Simulation summary

B3LYP run on chromium fluoride CrF₂ (P2₁/c, monoclinic) (remark: in its own antiferromagnetic order) finished: net magnetization = 0.00 Bohr magnetons per atom
r2SCAN+D3 run on lanthanum silicide La₃Si₂ (P4/mbm, tetragonal) finished: net magnetization = 0.14 Bohr magnetons per atom
r2SCAN0 run on rocksalt EuO finished: net magnetization = 3.50 Bohr magnetons per atom; vs experiment: saturation moment per atom = 3.4 μB (ground state)
optB86b-vdW run on Magnéli phase W₁₀O₂₉ finished: net magnetization = 0.00 Bohr magnetons per atom
HSE06+D3 run on A15 Nb₃Ge finished: net magnetization = 0.18 Bohr magnetons per atom
r2SCAN+D3 run on pyrite-type RhSe₂ finished: net magnetization = 0.00 Bohr magnetons per atom
rVV10 run on Sc₅Ga₃ intermetallic (P6₃/mcm, hexagonal) finished: net magnetization = 0.00 Bohr magnetons per atom
AM05 run on rubidium iron molybdenum oxide RbFeMo₂O₈ (P3̄m1, trigonal) (remark: in its own antiferromagnetic order) finished: net magnetization = 0.00 Bohr magnetons per atom
vdW-DF3-opt2 run on monoclinic CuF₂ (P2₁/c, monoclinic) (remark: in its own antiferromagnetic order) finished: net magnetization = 0.00 Bohr magnetons per atom
optB86b-vdW run on GdFeO3-type YTiO₃ finished: net magnetization = 0.20 Bohr magnetons per atom; vs experiment: net moment = 0.168 μB/atom (in a field of 7 T along the easy axis, at 5 K, by SQUID magnetometry, on a single crystal)
r2SCAN+D4 run on orthorhombic CuFe₂S₃ (remark: in its own antiferromagnetic order) finished: net magnetization = 0.00 Bohr magnetons per atom
vdW-DF-cx run on chromium boride Cr₅B₃ (I4/mcm, tetragonal) finished: net magnetization = 0.00 Bohr magnetons per atom